BiInO3 (R32), +1.5% shear strain between [1-100] and [11-20]
functional: PET-OMat-S (machine-learned potential)
strain-induced change in total energy: 0.515 meV per atom
shearing stress: 0.730 GPa

MgCd3S2Se2 (Cm)
functional: PW91
hole effective mass (harmonic mean over directions): 0.304 m₀

BaCd2P2 (P-3m1)
functional: PET-MAD-S 1.6 (machine-learned potential)
bulk modulus K: 54 GPa

Sc6FeSb2 (P-62m), -1% equibiaxial strain in (0001)
functional: PBEsol
mean atomic volume: 20.9 Å^3/atom
experiment: unstrained Sc6FeSb2 (P-62m): volume 21.81 Å³/atom (diffraction)

HfTiAg (I4mm), +1% equibiaxial strain in (100)
functional: PBEsol
calculated energy band gap: 0.00 eV

Cs3ClBr2 (P-6m2)
functional: LDA
arithmetic mean of the Voigt and Reuss shear moduli: 5.73 GPa
polycrystalline Young's modulus (Hill): 15.54 GPa
C11: 20.37 GPa
C12: 15.91 GPa
C13: 14.81 GPa

MoSSe (P-3m1)
functional: GFN1-xTB (tight binding)
remark: doubtful: it relaxed to a cell whose proportions differ from the given one's by over 8%
bulk modulus K: 47 GPa

HgZnSSe (R3m), +1.5% biaxial strain in the (0001) plane
functional: PBEsol
strain-induced change in total energy: 3.103 meV per atom
average in-plane stress (tensile positive): 1.552 GPa

PdNiSi2 (Pmn2_1), under biaxial strain of +1% in the (100) plane, other dimensions fixed
functional: SCAN
density of states within about 0.2 eV of the Fermi energy: 0.262 states/eV per atom

In3Si6N11 (P4bm)
functional: PET-MAD-S 1.6 (machine-learned potential)
mean atomic volume: 11.5 Å^3/atom

bct tin (I4/mmm)
functional: PBEsol+SOC
density of states within about 0.2 eV of the Fermi energy: 0.518 states/eV per atom
⟨v_F⟩: 15.30 10⁵ m/s

ScIn2P2As (P-6m2)
functional: rSCAN
density of states within about 0.2 eV of the Fermi energy: 0.095 states/eV per atom